- Hf3WCo2Ge3 (Amm2, no. 38): DFT (r2SCAN) mean atomic volume 15.6 A^3/atom
- CdZn4SeTe4 (Imm2, no. 44): SG4 mean atomic volume 27.9 A^3/atom
- RhNi4 (I4/mmm, no. 139), under biaxial strain of -1% in the (001) plane: DFT (r2SCAN) mean atomic volume 11.2 A^3/atom
- NbSb (P213, no. 198): TM mean atomic volume 19.6 A^3/atom
- ZrSnS2Se2 (P3m1, no. 156), under biaxial strain of -1.2% in the (0001) plane: r2SCAN+D3(BJ) mean atomic volume 23.9 A^3/atom
- ZnSb2O6 (C2/m, no. 12), pressure: 20 GPa: hybrid DFT (HSE06) mean atomic volume 10.7 A^3/atom; vs lab value: ZnSb2O6 (P42/mnm) at ambient pressure: volume 11.19 Å³/atom (diffraction)
- AlTeF (P-1, no. 2): rev-vdW-DF2 mean atomic volume 22.8 A^3/atom
- TiRuAl2 (F-43m, no. 216), under biaxial strain of +1.5% in the (111) plane: hybrid DFT (HSE06) mean atomic volume 14.4 A^3/atom
- AgSbTe2 (Cmmm): DFT (r2SCAN) mean atomic volume 28.0 A^3/atom; vs lab value: AgSbTe2 (P4/mmm): volume 27.91 Å³/atom (293 K, diffraction)
- Ti2NiZn5 (I4/mmm, no. 139), under biaxial strain of -1% in the (110) plane: DFT (PBEsol) mean atomic volume 13.5 A^3/atom
- Mg6Si2NF (Fm-3m, no. 225): BLYP mean atomic volume 16.6 A^3/atom
- A15 V3Au (Pm-3n, no. 223): PET-OMat-S (machine-learned potential) mean atomic volume 14.5 A^3/atom; vs lab value: V3Au (Pm-3m): volume 15.57 Å³/atom (diffraction)
- SrCuSeF (P4/nmm, no. 129): CHGNet 0.3.0 (machine-learned potential) mean atomic volume 18.8 A^3/atom; vs lab value: volume 18.25 Å³/atom (diffraction)
- IrRu6 (R-3m, no. 166): DFT (r2SCAN) mean atomic volume 13.6 A^3/atom
- FePt3Mg2 (P4/mmm, no. 123): SOGGA mean atomic volume 14.7 A^3/atom
- V2Fe (P-3m1, no. 164): PET-OMat-S (machine-learned potential) mean atomic volume 12.2 A^3/atom
- Sc2In2GaN5 (R3m): PET-OMat-S (machine-learned potential) mean atomic volume 11.8 A^3/atom
- K2NiF4-type Ca2SiO4, pressure: 16 GPa: PET-OMat-S+D3(BJ) (machine-learned potential) mean atomic volume 9.8 A^3/atom; vs lab value: Ca2SiO4 (P21/c) at ambient pressure: volume 12.36 Å³/atom (diffraction)
- C7Cl5N (Pc, no. 7): rVV10 mean atomic volume 17.8 A^3/atom
- Zr2HfPdSi4 (Pm, no. 6): MACE-MPA-0 (machine-learned potential) mean atomic volume 16.9 A^3/atom
- Fe3Al2Si (P-3m1, no. 164), under biaxial strain of -1% in the (0001) plane: DFT (PBEsol) mean atomic volume 10.8 A^3/atom
- PtAg (Pmmn, no. 59): PET-OMAD-S (machine-learned potential) mean atomic volume 15.8 A^3/atom
- Ta2Nb3Au (Cmmm, no. 65): hybrid DFT (HSE06) mean atomic volume 17.7 A^3/atom
- Ge2CdBr6 (P-31m, no. 162): r2SCAN+rVV10 mean atomic volume 29.1 A^3/atom